Computed values

| crystal | space group | system | measured | functional | remark | result |
|---|---|---|---|---|---|---|
| InGaZnO4 in the amorphous phase | - | O atom (bonded to 2 In and 1 Zn; 2.91 Å from the defect) at an O vacancy holding two H (charge +2; as one H on metal and a hydroxyl; the missing O was bonded to 1 Ga and 3 Zn; nearest metals Zn at 1.8 Å, Zn at 1.9 Å, Zn at 2.7 Å, Ga at 3.1 Å and In at 3.4 Å) | - | r²SCAN | such values missed their lab check; a learned potential made the glass | ¹⁷O NMR quadrupolar coupling parameter C_Q 5.82 MHz; EFG tensor asymmetry 0.32 |
| hydroxylated (101) face of α-cristobalite (SiO2) bearing 4.9 Q³ silanols per nm² | - | etch step (*O)SiF3 + COF2(g) → *OCOF + SiF4(g) (COF2 breaking the last Si-O back bond; once the site has reacted with 2 HF), supercell cross-section 1.63 nm² | - | r²SCAN+rVV10 | not checked against measurements | initial-state adsorption energy Ead (negative for binding) -0.40 eV; E(separated products) − E(separated reactants) -0.31 eV; net energy change from separated reactants to separated products at the best site located -0.40 eV; relative energy of the adsorbed product state (separated reactants = 0) -0.58 eV; desorption energy of the gas-phase product 0.26 eV |
| the reaction SiH2Cl2* → SiH2Cl* + Cl* on Si-terminated TiSi(210) (axes b < c < a) | - | - | - | RPBE//rev-vdW-DF2 | it probably has a faster way to split | activation energy (Ea) relative to the adsorbed reactant state 0.04 eV; transition-state energy referenced to the vapour-phase reactant -0.34 eV |
| the aqueous cleavage of the Si-N bond of SiF3-NHSiH3 (a cluster model of silicon nitride) by HCl | - | 3 further explicit waters, etchant at 1 mol/L, its parts already together, associative path | - | ωB97M-V/C-PCM//B3LYP-D4 | this method missed its lab check | free energy of the pre-reaction complex with respect to the isolated reactants at 25 °C 31.9 kJ mol⁻¹; Gibbs free energy of the first transition state (Si-O bond formation) relative to the separated reactants at 25 °C 40.7 kJ mol⁻¹; ΔG of the first intermediate (adduct) vs. separated reactants at 25 °C 38.1 kJ mol⁻¹; Gibbs free energy of TS2 (2 H transfers) relative to the separated reactants at 25 °C 41.3 kJ mol⁻¹; free energy of intermediate 2 (an adduct) with respect to the isolated reactants at 25 °C -7.0 kJ mol⁻¹; Gibbs energy of the third transition state relative to the separated reactants (Si-Cl forms and Si-N breaks, 25 °C) 47.4 kJ/mol |
| diamond cubic Si | - | substitutional boron impurity adjacent to interstitial cobalt (B_Si–Co_i), charge 0, spin 1, about C3v symmetry, nucleus: Si with 4 Si at 2.35 to 2.37 Å, 4.4 Å from the atom with the most spin, mean of 6 alike | - | r²SCAN on HSE06 geometries | the isotropic part lacks core polarization | isotropic ²⁹Si hyperfine parameter A_iso -4.93 MHz; anisotropic ²⁹Si hyperfine constant b (A∥ = a + 2b) -0.67 MHz |
| Re2C | P63/mmc | - | a = 2.842, c = 9.858 Å (powder XRD) | r²SCAN | - | lattice parameter along the a axis 2.8464 Å; cell length c 9.8447 Å |
| Bi-substituted anatase TiO2 with 2 Bi on the Ti sublattice and 1 vacancy on the O sublattice per 12 f.u. | - | lowest-energy configuration found, zero stress, space group P1 | - | r²SCAN+rVV10 | not checked against measurements; the anatase cell is partly reconstructed | ⟨Bi–X⟩ bond length 2.266 Å; effective coordination number of Bi 5; ⟨Ti–X⟩ bond length 1.913 Å; effective coordination number of Ti 5.1 |
| diamond-cubic Ge | - | interstitial nitrogen (N_i) | - | r²SCAN with HSE06 band edges | a further charge may be stable; a lower state may be missing; this method missed its lab check | maximum stable charge state, q_max 0.00 e; minimum stable charge q_min -1 e |
| amorphous phase of In-Ga-Zn-O with 3:1:2 cation stoichiometry | - | O atom (bonded to 2 In and 1 Ga; 2.83 Å from the defect) at an O vacancy (charge 0; the missing O was bonded to 1 In, 1 Ga and 2 Zn; nearest metals In at 1.4 Å, Zn at 1.8 Å, Zn at 2.6 Å, Ga at 3.0 Å and Ga at 3.6 Å) | - | r²SCAN | such values missed their lab check; a learned potential made the glass | ¹⁷O NMR quadrupolar coupling parameter C_Q 4.06 MHz; EFG tensor asymmetry 0.59 |
| heavily bismuth-doped 3C-SiC (F-43m, doping concentration 1.5×10²¹ cm⁻³, 3.12% Si-site substitution) | - | neutral dopants in a periodic supercell, undoped r2SCAN lattice parameters, without SOC | - | TASK on r²SCAN geometries | the same calculation in HSE06 missed its lab check | calculated change in the gap between the host-like VBM and CBM on doping -0.004 eV |
| Al(CH3CH(CH2)CH3)(acac)_ads → Al(CH3CH(CH2)CH3)_ads + acac_ads on a NiAl(110) slab with a mixed Al/Ni surface layer | - | acac: acetylacetonate | - | harmonic transition-state theory on rev-vdW-DF2 | this method missed its lab check on barriers; DFT didn't follow the whole path | log10(k1/s⁻¹), forward step, T = 200 °C 1.5; log10(k1/s⁻¹), forward step, T = 300 °C 3.4; log10(k1/s⁻¹), forward step, T = 400 °C 4.8; log10(k_rev/s⁻¹) at 300 °C, per site at unit coverages 11.0 |
| bare GaN (10-10) substrate | - | surface Ga atom (bonded to 3 N, and to F of the adsorbate; level with the adsorbate-free surface's top heavy atom) beside reacted HF (split into F (on Ga) and H (on N)), surface coverage 1.01 nm⁻² | - | r²SCAN+rVV10 | other products may be lower | distance from Ga to its nearest bonded N neighbour 1.93 Å; distance from Ga to its farthest bonded N neighbor 1.95 Å; length of the Ga-F bond to the adsorbed species 1.77 Å |
| amorphous Ga-Zn-O with Ga:Zn = 2:1 | - | Ga atom (bonded to 4 O at 1.83 to 1.86 Å), quenched, defect-free, sample ID 1 | - | LAK on r²SCAN geometries | such values missed their lab check; a learned potential made the glass | quadrupole interaction constant C_Q of the ⁷¹Ga nucleus -9.5 MHz |
| near-interface Ti_Ga plus H in an a-Al2O3/a-InGa3Zn2O8 stack | - | 2.2 Å from interface 1 on the amorphous InGa3Zn2O8 side | - | HSE06 | one site in one model; this method missed its lab check | isotropic Ti-47 hyperfine coupling constant of the atom with the largest spin density, charge state +1 -38.0 MHz |
| the Σ11 (113)[1-10] symmetric tilt grain boundary in rock-salt TaC | - | - | - | r²SCAN + Landauer transport | this method missed its lab check on pure metals' clean boundaries | RA 0.924 fΩ m²; R̄ 49.7 %; area-normalized Landauer conductance 0.5374 ×10¹⁵ S/m² |
| Si2N2O glass | - | one He atom, one amorphous cell, at its Si5N3O2 ring bottleneck, nearest atom 1.58 Å from the center in the gas-free matrix, minimum penetrant–matrix distance He–O 1.99 Å | - | rev-vdW-DF2 on r²SCAN+rVV10 geometries | not checked against measurements; a learned potential made the glass | bottleneck energy of the easiest permeation path through the glass, relative to the permeant in vacuum 1.60 eV; diffusion activation energy ED (maximum along the most favourable pathway through the glass, measured from the most stable site) 1.59 eV |
| reaction of [In(H2O)6]³⁺ with C6H5N3 in water to yield [In(C6H5N3)(H2O)5]³⁺ and H2O | - | ligand, in any protonation state: benzotriazole | - | r²SCAN-D4/SMD//B3LYP-D4 with no outer waters | the same calculation in ωB97M-V/SMD missed its lab check; the method's mean absolute error on like measurements is 8.8 log units | decadic logarithm of the complexation constant at 25 °C 0.4 |
| bare (110)-oriented molybdenum surface | - | surface Mo atom (bonded to 10 Mo, and to O and C of the adsorbate; level with the adsorbate-free surface's top heavy atom; one of 2 alike) beside intact adsorbed RuCpEt(CO)2, surface coverage 0.89 nm⁻² | - | r²SCAN on r²SCAN+rVV10 geometries | - | net Bader charge of the molybdenum atom in the ground state 0.34 e; Bader charge on Mo in the core-hole state, including the charge of the hole -0.12 e |
| Ru | Fm-3m | tensile loading in the [100] direction, uniaxial stress state | - | r²SCAN | past the first instability in r2SCAN | transverse strain along [010] at 22.5% tensile strain -4.9 %; transverse strain along [010] at 25% tensile strain -5.4 %; transverse strain along [010] at 27.5% tensile strain -5.8 %; transverse strain along [010] at 30% tensile strain -6.3 % |
| gas-phase dissociative ionization e⁻ + TaCl2(OEt) → TaCl2⁺ + OEt + 2 e⁻ | - | - | - | PBE0-D3(BJ)//ωB97X-D3(BJ) | not checked against measurements; a structure keeps a stray imaginary mode | thermochemical reaction threshold ΔE(0 K) 12.59 eV |
| isolated neutral He–O atom pair | - | lowest-lying state found, central collision (b = 0), energy in the centre-of-mass frame | - | scalar-relativistic r²SCAN | not checked against measurements | r_min at 1000 eV 0.1225 Å; r_min at 3000 eV 0.0556 Å |
| PdCu4 | P4_2/m | structure optimized with r2SCAN | - | r²SCAN with spin–orbit coupling + Boltzmann transport with a constant relaxation time | the same calculation in r2SCAN missed its lab check on Hall coefficients for a constant mean free path | ordinary Hall effect (OHE) coefficient in a weak a-axis magnetic field at 295 K (negative for electrons) -1.13 ×10⁻¹⁰ m³/C; low-field ordinary Hall coefficient RH at 295 K for B ∥ c 0.464 ×10⁻¹⁰ m³/C; low-field ordinary Hall constant at 295 K, averaged over field directions (positive if hole-like) -0.598 ×10⁻¹⁰ m³/C |
| Si–O bond scission in aqueous Si(OH)2F-OSi(OH)3, a molecular model of SiO2, by H2O with the aid of H2SO4 | - | extra explicit H2O: 3, etchant: 1 mol/L, preassociated, mechanism: associative | - | ωB97M-V/SMD//B3LYP-D4 | this method missed its lab check | free energy of the pre-reaction complex with respect to the isolated reactants at 25 °C 6.6 kJ mol⁻¹; Gibbs free energy of the first transition state (Si-O bond formation) relative to the separated reactants at 25 °C 52.2 kJ mol⁻¹; ΔG of the first intermediate (adduct) vs. separated reactants at 25 °C 39.7 kJ mol⁻¹; G_rel of the 2nd TS (H transfer, 25 °C, reference: reactants at infinite separation) 63.2 kJ mol⁻¹; free energy of intermediate 2 (an adduct) with respect to the isolated reactants at 25 °C 52.9 kJ mol⁻¹; G(TS3, H transfer) − G(isolated reactants) at 25 °C 60.6 kJ mol⁻¹ |
| W (110), bare | - | reaction HfCp(OMe)3 → C8H13HfO3* + H* (by C-H scission; HfCp(OMe)3 = (cyclopentadienyl)trimethoxohafnium) at a full inhibitor layer of (dimethylamino)trimethylsilane (bound by SiMe3(NMe2) → SiC5H14N* + ½ H2; 2.0 per nm²), less one molecule per cell,, at a gas pressure of 10 Pa, in a 1.48 nm² simulation cell | - | transition-state theory on r²SCAN+rVV10 | not checked against measurements; with estimated vibrations | Arrhenius activation energy of the reaction from the adsorbed state at 250 °C 0.72 eV; log10 of the first-order pre-exponential factor for reaction of the adsorbed species in s⁻¹ at 250 °C 13.1; decadic logarithm of the rate coefficient in s⁻¹ for reaction out of the adsorbed state at 250 °C 6.1; log10 of the reactive uptake coefficient at 250 °C 0.0 |